AlFeLa$_2$O$_6$(11$\bar{2}$0) surface in R$\bar{3}$, no. 148, 5.5 Å slab
functional: GGA-PBE
remark: not the ground state
conduction band minimum below the vacuum level: 3.95 eV

hafnium oxide(100) surface in Pca2$_1$, no. 29, 10.5 Å slab
functional: GGA-PBEsol
conduction band minimum below the vacuum level: 2.89 eV
observed: HfO2 (phase not stated): electron affinity 2.7 eV

ordered Cd$_{0.75}$Zn$_{0.25}$S$_{0.25}$Se$_{0.75}$(010) surface in Cm, no. 8, 6.2 Å slab
functional: WC
conduction band minimum below the vacuum level: 3.83 eV

GaBSb2 in R3m, (11-20) surface, 8.0 Å film
functional: PBEsol+D3(BJ)
conduction band minimum below the vacuum level: 4.40 eV

rocksalt rubidium hydride(110) surface in Fm$\bar{3}$m, no. 225, 12.6 Å slab
functional: GGA-PBEsol
conduction band minimum below the vacuum level: 0.84 eV

rutile GeO2 in P42/mnm, (100) surface, 6.7 Å film
functional: HSE
conduction band minimum below the vacuum level: 5.96 eV

3R-MoSSe, two-dimensional (2D) nanosheet, 2 layers thick
functional: HSE
remark: doubtful
conduction band minimum below the vacuum level: 4.75 eV

zinc selenide(110) surface, 8.0 Å slab
functional: GGA-PBE
conduction band minimum below the vacuum level: 3.68 eV
observed: electron affinity 4.12 eV ((110) face, photoemission ionisation energy minus band gap)

CdO$_4$Pb$_3$ in P4mm, no. 99, two-dimensional (2D) nanosheet, 2 layers thick
functional: HSE06@PBE
remark: doubtful
conduction band minimum below the vacuum level: 2.60 eV

AlGaInSb$_3$(11$\bar{2}$0) surface in P3m1, no. 156, 8.9 Å slab
functional: PW91
conduction band minimum below the vacuum level: 3.97 eV

Hf$_3$O$_8$Si(100) surface in Cmmm, no. 65, 9.9 Å slab
functional: GGA-PBE
conduction band minimum below the vacuum level: 4.55 eV

BaPbS$_2$(11$\bar{2}$0) surface in R$\bar{3}$m, no. 166, 6.5 Å slab
functional: HSE06@PBE
conduction band minimum below the vacuum level: 2.75 eV

AlBAsSb in R3m, (11-20) surface, 5.8 Å film
functional: DFT-LDA
conduction band minimum below the vacuum level: 4.18 eV

Sb$_2$Se$_2$Te in R3m, no. 160, two-dimensional (2D) nanosheet, layer number N = 1
functional: HSE03
remark: doubtful
conduction band minimum below the vacuum level: 4.10 eV

beta-silicon nitride(0001) surface, 7.3 Å slab
functional: PBE+D3(BJ)
conduction band minimum below the vacuum level: 3.85 eV
observed: Si3N4 (amorphous): electron affinity 2.1 eV

AlGaNP(11$\bar{2}$0) surface in P3m1, no. 156, 5.2 Å slab
functional: GGA-PBE
conduction band minimum below the vacuum level: 4.05 eV

GeP, Si substituting for P (site 1 of 3) in a sheet, 1 in 18
functional: GGA-PBE
remark: doubtful
conduction band minimum below the vacuum level: 5.34 eV

shcherbinaite (vanadium pentoxide), (010) slab, 17.5 Å slab
functional: GGA-PBE
conduction band minimum below the vacuum level: 5.55 eV
observed: V2O5 (Pmmn): electron affinity 6.46 eV

karrooite (MgTi2O5) in Cmcm, (001) surface, 15.0 Å film
functional: GGA-PBEsol
conduction band minimum below the vacuum level: 3.86 eV

In4Ga2TeSe5, sheet
functional: GGA-PBE
conduction band minimum below the vacuum level: 4.33 eV

alpha-Sn in Fd-3m, (110) surface, 4.7 Å film, hydrogen-capped
functional: r²SCAN
conduction band minimum below the vacuum level: 3.61 eV

ordered Al$_{0.5}$Ga$_{0.5}$As(100) surface in P$\bar{4}$m2, no. 115, 18.3 Å slab
functional: HSE06@PBE
conduction band minimum below the vacuum level: 3.88 eV

scheelite calcium tungstate(001) surface, 8.6 Å slab
functional: SCAN
conduction band minimum below the vacuum level: 3.67 eV

Si3AsP2, sheet
functional: GGA-PBEsol
conduction band minimum below the vacuum level: 4.10 eV